Ga7AlN8 in #216 / DFT-PBE / theoretical E_gap: 1.8 eV
titanium arsenide in #194 / PW91 / theoretical E_gap: 0.0 eV
tin dioxide in #61 / DFT-r2SCAN / theoretical E_gap: 1.9 eV [expt.: SnO2 (P42/mnm): band gap 3.5 eV (n-type electrode)]
hexagonal lanthanum oxide(0001) surface in #164, 6.0 Å thick film / DFT-PBEsol / theoretical E_gap: 3.9 eV [expt.: bulk La2O3 (P-3m1): band gap 5.4 eV]
Ge2SSe in #11 / r²SCAN+rVV10 / theoretical E_gap: 1.1 eV [expt.: Ge2SSe (alloy, Pnma): band gap 1.28 eV (optical absorption)]
IrWO4(010) surface in #65, 9.9 Å thick film / DFT (LDA) / theoretical E_gap: 0.0 eV
RuGe in Pm-3m, (110) surface, 12.7 Å film / DFT-PBEsol / theoretical E_gap: 0.0 eV [expt.: bulk RuGe (B20 cubic, P213): band gap 0.15 eV (ceramic, electrical resistivity)]
zirconium silicate in #3 / PBEsol0 / theoretical E_gap: 7.2 eV [expt.: ZrSiO4 (amorphous): band gap 6.0 eV]
Al5P2As3 in #119 / r²SCAN+D4 / theoretical E_gap: 1.8 eV
ZrHf2Se6 in #12, atomically thin sheet, 2 monolayers / HSE06@PBE / theoretical E_gap: 1.1 eV
PdMg3 in Pm-3m, (111) surface, 9.6 Å film / DFT-PBEsol / theoretical E_gap: 0.0 eV
In3Ga3Se4S2, sheet / DFT-r2SCAN / theoretical E_gap: 2.3 eV
Sn2SiGeSe2S6, atomically thin sheet / HSE06@PBE / theoretical E_gap: 1.2 eV
MgSr2B2O6 in #12 / HSE06@PBE / theoretical E_gap: 6.4 eV [expt.: optical gap 7.21 eV (single crystal, UV cut-off edge in transmission)]
Ca2NI(11-20) surface in #166, 3.8 Å thick film / DFT-PBEsol / theoretical E_gap: 1.5 eV
MoWO4 in #8, atomically thin sheet, 5 monolayers / HSEsol / theoretical E_gap: 1.4 eV
BiSbSe2Te in #166, atomically thin sheet, 1L nanosheet / DFT-HSE06 / theoretical E_gap: 1.3 eV [expt.: bulk BiSbSe2Te (phase not stated): band gap 0.3 eV (single crystal, approximate, bulk gap of topological insulator)]
Al2GaP3(11-20) surface in #156, 5.8 Å thick film / HSE06@PBE / theoretical E_gap: 1.2 eV
BiSbSeTe2(010) surface in #8, 8.5 Å thick film / WC / theoretical E_gap: 0.9 eV
Pt2Zr2SeS7, atomically thin sheet / GFN1-xTB (tight binding) / theoretical E_gap: 0.7 eV
Al2AsBi(11-20) surface in #156, 10.7 Å thick film / B3LYP / theoretical E_gap: 1.8 eV
NiPtGe2(010) surface in #26, 11.9 Å thick film / PW91 / theoretical E_gap: 0.0 eV
Ge2STe in Cm, (010) surface, 9.9 Å film / HSE06@PBE / theoretical E_gap: 1.0 eV
boron oxide in #167 / HSE06@PBE / theoretical E_gap: 6.7 eV [expt.: B2O3 (amorphous): optical gap 7.2 eV (UV absorption edge)]
PtSnMoSe6 in R3 / rev-vdW-DF2 / theoretical E_gap: 0.0 eV
cubic diamond (carbon), (111) slab, slab thickness 6.2 Å, H-passivated / PBE+D4 (remark: doubtful) / theoretical E_gap: 5.1 eV [expt.: bulk C (diamond, Fd-3m): band gap 5.4 eV (298 K)]
In2Sc3N5 in #12 / DFT-PBE / theoretical E_gap: 1.2 eV
monoclinic hafnium oxide(001) surface, 5.2 Å thick film / HSE06@PBE / theoretical E_gap: 6.2 eV [expt.: bulk HfO2 (monoclinic, P21/c): band gap 5.7 eV]
HfZrBr8 in P2 / optB88-vdW / theoretical E_gap: 2.7 eV
InSb3Te6 in #8 / HSEsol / theoretical E_gap: 0.0 eV
β-gallium oxide(100) surface, 18.2 Å thick film / DFT-PBE / theoretical E_gap: 2.0 eV [expt.: bulk Ga2O3 (β, C2/m): optical gap 4.7 eV (single crystal, (100) face, UV transmission)]
Cs2RbI3 in I4/mmm / HSE06@PBE / theoretical E_gap: 4.9 eV